Formula  Symmetry  observed  Method  Result
Ge2 Sb1 Ti6  No. 189  -  DFT (r2SCAN)  ε′(633 nm) -4.8; optical dielectric constant (imaginary part, 633 nm) 16
Sb1 Sn1 Ti4  No. 107  -  DFT (r2SCAN)  largest sphere-integrated spin magnetisation 0.68 μB
Ga3 Mg2 Zn2  No. 12  -  DFT (r2SCAN)  DOS at the Fermi level 0.32 per eV per atom
Tutton salt Rb<sub>2</sub>Ni(SeO<sub>4</sub>)<sub>2</sub>·6H<sub>2</sub>O  -  -  r2SCAN+U  calculated minimum direct band gap 4.45 eV
ZnSiAsP  I212121  -  DFT (r2SCAN)  compression modulus 85 GPa
Hf2 In1 Te4  No. 10  -  r2SCAN+rVV10  main component V<sub>zz</sub> of the EFG tensor at In -3.00 ×10²¹ V/m²; asymmetry parameter of the electric field gradient at In 0.24; absolute value of the nuclear quadrupole coupling constant of indium 56.0 MHz; highest-frequency In NQR line 9.29 MHz
C2 Sb1 Sc4 Si1  No. 187  -  DFT (r2SCAN)  PDOS(E<sub>F</sub>) of scandium 3d orbitals per eV per atom of Sc 0.34; PDOS(E<sub>F</sub>) of silicon 3p orbitals per eV per atom of Si 0.33; PDOS(E<sub>F</sub>) of carbon 2p orbitals per eV per atom of C 0.015; PDOS(E<sub>F</sub>) of antimony 5s orbitals per eV per atom of Sb 0.015; PDOS(E<sub>F</sub>) of antimony 5p orbitals per eV per atom of Sb 0.31
As1 Au1 Se4  No. 2  -  r2SCAN+rVV10  hole effective mass along a direction 7° from [111] 0.89 mₑ; hole effective mass along a direction 14° from [11−1] 1.4 mₑ; hole effective mass along a direction 12° from [1−10] 3.1 mₑ
Gd3Sc5O12  Ia-3d  -  DFT (r2SCAN)  calculated band gap 4.39 eV
YZn4Ga3  P4/mmm  -  DFT (r2SCAN)  400–700 nm absorption cross section per volume of a sphere in water in the small-particle limit 11 μm²/μm³; 700–1350 nm absorption cross section per volume of a sphere in water in the small-particle limit 6.4 μm²/μm³
O10 Pa4 Sr1  No. 139  -  DFT (r2SCAN)  mean Bader charge on strontium atoms 1.62 e; mean Bader charge on protactinium atoms 2.84 e; mean Bader charge on oxygen atoms -1.30 e
Co1 Fe1 Zr2  No. 123  -  DFT (r2SCAN)  main component V<sub>zz</sub> of the EFG tensor at Zr 1.01 ×10²¹ V/m²; asymmetry parameter of the electric field gradient at Zr 0.56; absolute value of the nuclear quadrupole coupling constant of zirconium 4.29 MHz; highest-frequency Zr NQR line 1.22 MHz; main component V<sub>zz</sub> of the EFG tensor at Fe -0.52 ×10²¹ V/m²; asymmetry parameter of the electric field gradient at Fe 0.00
beta-trilithium hexafluorogallate  -  volume 10.22 Å³/atom (293 K, diffraction)  DFT (r2SCAN)  V/N 10.0 Å3/atom
Ag1 Hf2 S4  No. 227  -  DFT (r2SCAN)  main component V<sub>zz</sub> of the EFG tensor at Ag 0.00 ×10²¹ V/m²; main component V<sub>zz</sub> of the EFG tensor at Hf 0.67 ×10²¹ V/m²; asymmetry parameter of the electric field gradient at Hf 0.00; absolute value of the nuclear quadrupole coupling constant of hafnium 54.9 MHz; highest-frequency Hf NQR line 11.8 MHz; main component V<sub>zz</sub> of the EFG tensor at S 1.70 ×10²¹ V/m²
Sc3Ni8Zn  R3m  -  DFT (r2SCAN)  CIE L* 81; CIE 1976 a* coordinate 4; color parameter b* 5; metric chroma C*<sub>ab</sub> 6
Co1 Mn2 V3  No. 123  -  DFT (r2SCAN)  distance between the nearest vanadium and cobalt atoms 2.51 Å; distance between the nearest vanadium and manganese atoms 2.55 Å
Ag1 Ga1 Zn2  No. 160  -  DFT (r2SCAN)  mean Bader charge on silver atoms -0.19 e; mean Bader charge on zinc atoms 0.14 e; mean Bader charge on gallium atoms -0.08 e
Ca1 F1 Ge1  No. 166  -  r2SCAN shifted to the HSE06 gap  ordinary refractive index at 589 nm 3.79; real part of the refractive index for E ∥ c at 589 nm 3.33
Ba1 Sb1 Sr1  No. 216  -  r2SCAN+rVV10  average interband ε₂ between 800 and 2500 nm 2.2
Ga1 Ge1 Ir4 Zn2  No. 123  -  DFT (r2SCAN)  DOS at the Fermi level 0.16 per eV per atom
Er3Cu4Ge4  Immm  -  DFT (r2SCAN)  ε′(633 nm) 6.4; optical dielectric constant (imaginary part, 633 nm) 18
Cu4 Ga1 Si3 Y2  No. 115  -  DFT (r2SCAN)  mean atoms-in-molecules (AIM) basin volume for Y 15.0 Å3; mean atoms-in-molecules (AIM) basin volume for Cu 14.8 Å3; mean atoms-in-molecules (AIM) basin volume for Ga 15.6 Å3; mean atoms-in-molecules (AIM) basin volume for Si 17.7 Å3
Au1 Ca2 Pt2  No. 15  -  DFT (r2SCAN)  calculated band gap 0.00 eV
Sc3Sn5  Fddd  -  DFT (r2SCAN)  imaginary part of the interband dielectric function at 0.5 eV 69; imaginary part of the interband dielectric function at 0.75 eV 52; imaginary part of the interband dielectric function at 1 eV 46; imaginary part of the interband dielectric function at 1.25 eV 40; imaginary part of the interband dielectric function at 1.5 eV 32; imaginary part of the interband dielectric function at 2 eV 22
Ir1 La2 Rh3 Si4  No. 115  -  DFT (r2SCAN)  mean Bader charge on lanthanum atoms 1.59 e; mean Bader charge on rhodium atoms -1.17 e; mean Bader charge on iridium atoms -1.48 e; mean Bader charge on silicon atoms 0.46 e
Al1 In1 O6 Zn3  No. 160  -  DFT (r2SCAN)  stiffness coefficient c<sub>11</sub> 248 GPa; stiffness coefficient c<sub>12</sub> 136 GPa; stiffness coefficient c<sub>13</sub> 121 GPa; stiffness coefficient c<sub>33</sub> 287 GPa; stiffness coefficient c<sub>44</sub> 49.2 GPa; stiffness coefficient c<sub>14</sub> -4.4 GPa
Nb1 Ru5 Sc2 Si2  No. 127  -  DFT (r2SCAN)  calculated band gap 0.00 eV
Zr2Ru5B2Sb  P4/mbm  -  DFT (r2SCAN)  distance between the nearest ruthenium and boron atoms 2.21 Å; distance between the nearest ruthenium and antimony atoms 2.68 Å; distance between the nearest zirconium and boron atoms 2.73 Å
Ni6ZnGa5  Cmmm  -  DFT (r2SCAN)  mean Bader charge on nickel atoms -0.33 e; mean Bader charge on zinc atoms 0.29 e; mean Bader charge on gallium atoms 0.34 e
ordered LaSe<sub>0.2</sub>S<sub>0.8</sub>  No. 71  -  r2SCAN+rVV10  mean atoms-in-molecules (AIM) basin volume for La 22.7 Å3; mean atoms-in-molecules (AIM) basin volume for Se 31.4 Å3; mean atoms-in-molecules (AIM) basin volume for S 28.2 Å3
As1 Si3 Te4 Y8  No. 166  -  r2SCAN+rVV10  unscreened plasma frequency 2.75 eV; √⟨v_F²⟩ 6.74 ×10⁵ m/s; interconnect figure of merit ρλ 44.5 ×10⁻¹⁶ Ω m²; ω<sub>p</sub>,min 2.52 eV; maximum plasma frequency 2.85 eV; resistivity–mean free path product along the best axis 41.8 ×10⁻¹⁶ Ω m²
Cu1 F6 K1 Li1  No. 12  -  r2SCAN shifted to the HSE06 gap  refractive index approximately perpendicular to (001) at a wavelength of 589 nm 0.64; b-axis refractive index at 589 nm 2.10; refractive index at 589 nm for light polarized at 5° to a 2.26